First-principles data

HSEsol predicts that the (001) surface of α-cristobalite SiO2 (space group P41212) (8.6 Å film) has an EA of 3.69 eV. In the lab, SiO2 (amorphous) shows an electron affinity of 0.9 eV (298 K). HSE06@PBE gives the (10-10) surface of 2H-SiC (space group P63mc) (10.7 Å film, hydrogen-capped) an EA of 1.80 eV. r2SCAN predicts that the (10-10) surface plane of wurtzite BP (space group P6<sub>3</sub>mc, #186) (16.6-Å-thick slab) has an EA of 4.42 eV. PBEsol predicts that the (11-20) surface of Ga3P2As (space group P3m1) (5.8 Å film) has an EA of 5.01 eV. HSE06@PBE predicts that a S-for-Te substitution (S<sub>Te</sub>) (site 2 of 6) in a sheet of Bi2 In1 Sb1 Te6 (1/12 substitution) (remark: doubtful) has an EA of 4.55 eV. revTPSS predicts that the (11-20) surface plane of rhombohedral Cd1 Pb1 Se1 Te1 (space group R3m, #160) (8.7-Å-thick slab) has an EA of 3.38 eV. HSE06 gives a neutral Se monovacancy (V<sub>Se</sub>) in a sheet of Mo3 S4 Se2 (36-site supercell) (remark: doubtful) an EA of 4.36 eV. PBE gives a 2D sheet of orthorhombic GeSe (layer count 1) an EA of 3.33 eV. Measurements on GeSe (Pnma) find an electron affinity of 4.27 eV (ionisation energy less the band gap). PBE predicts that the (11-20) surface plane of trigonal Mg3 S1 Se1 Te1 (space group P3m1, #156) (10.6-Å-thick slab) has an EA of 3.34 eV. HSE06 gives a neutral Zr monovacancy (V<sub>Zr</sub>) in a sheet of S2 Zr1 (36-site supercell) an EA of 4.98 eV. PBEsol predicts that the (0 1 0) surface plane of monoclinic O4 Si1 Sn1 (space group Pc, #7) (16.0-Å-thick slab) has an EA of 5.62 eV. PBE+D3(BJ) predicts that the (11-20) surface plane of trigonal Cd1 Hg1 S2 (space group P3m1, #156) (4.2-Å-thick slab) has an EA of 3.84 eV. HSE06 predicts that the (11-20) surface plane of rhombohedral Al5 As3 P1 Sb1 (space group R3m, #160) (4.0-Å-thick slab) has an EA of 3.46 eV. HSE03 gives a 2D sheet of In1 Se1 an EA of 3.61 eV. HSE06 predicts that the (0001) surface plane of hexagonal Bi1 Li3 (space group P6<sub>3</sub>/mmc, #194) (12.7-Å-thick slab) has an EA of 2.09 eV. PBE gives the (0001) surface plane of trigonal Te (space group P3<sub>1</sub>21, #152) (6.0-Å-thick slab) an EA of 5.22 eV. In the lab, Te (P3121) shows an electron affinity of 4.6 eV. LDA gives a 2D sheet of r-BN (space group R3m, #160) (layer count 1) an EA of 1.48 eV. In experiments on BN (cubic, F-43m), the electron affinity is -0.3 eV. r2SCAN gives the (11-20) surface plane of hexagonal C2 Mg1 Y2 (space group P-6m2, #187) (7.5-Å-thick slab) an EA of 2.66 eV. r²SCAN+D3(BJ) gives a sheet of In2TeSe (space group Cm) (2 layers) (remark: doubtful) an EA of 4.14 eV. PBE gives a (010)-oriented slab of In1 N3 Sc1 Y1 (thickness ≈ 7 Å, indices referred to the ordered cell, Ga substituted for the outermost Y) an EA of 4.26 eV. PBE predicts that the (11-20) surface of AlBAs2 (space group R3m) (13.0 Å film) has an EA of 4.51 eV. HSE06@PBE predicts that a (0001) film of Si3N4 (about 7 Å thick) has an EA of 3.32 eV. PBEsol gives the (100) surface of monoclinic ZrO2 (space group P21/c) (5.1 Å film) an EA of 4.00 eV. In the lab, ZrO2 (phase not stated) shows an electron affinity of 2.4 eV. PBE gives the (1 1 0) surface plane of B2 KCl (13.6-Å-thick slab) an EA of 1.33 eV. When KCl (Fm-3m) is measured, the electron affinity is 0.38 eV (single crystal, additively coloured crystal with K colloids, 300-450 C, assuming metal work function 2.2 eV, electronic conductivity temperature dependence). PBEsol predicts that the (11-20) surface plane of trigonal C2 Hf1 Si1 (space group P3m1, #156) (8.3-Å-thick slab) has an EA of 3.09 eV. r²SCAN+rVV10 gives the (1 1 0) surface plane of chalcopyrite BeSnAs<sub>2</sub> (4.0-Å-thick slab) an EA of 4.36 eV. HSE06@PBE predicts that a 2D sheet of monoclinic Ge1 Se2 Sn1 (space group P2<sub>1</sub>/m, #11) (layer count 1) has an EA of 3.77 eV. PBE predicts that the (10-10) surface plane of wurtzite ZnTe (14.8-Å-thick slab) has an EA of 3.26 eV. As measured, ZnTe (F-43m) has an electron affinity of 3.53 eV. PBEsol gives the (001) surface of GeSiO4 (space group P-421m) (5.6 Å film) an EA of 5.12 eV. optB88-vdW gives a 2D sheet of 1T-SnS<sub>2</sub> (4 layers thick) an EA of 5.82 eV. In experiments on SnS2 (P-3m1), the electron affinity is 4.24 eV. LDA gives the (1 1 0) surface plane of BC8 Ge (9.7-Å-thick slab passivated with hydrogen) an EA of 3.85 eV. r2SCAN predicts that the (1 1 0) surface plane of B1 AgCl (21.2-Å-thick slab) has an EA of 4.32 eV. When AgCl (Fm-3m) is measured, the electron affinity is 3 eV.